Tm3Cu4Ge4 (Immm): theory against experiment

Volume: calculated: DFT (r2SCAN) 16.87 Å³/atom; DFT (PBE) 17.31 Å³/atom | lab: 17.05 Å³/atom (diffraction)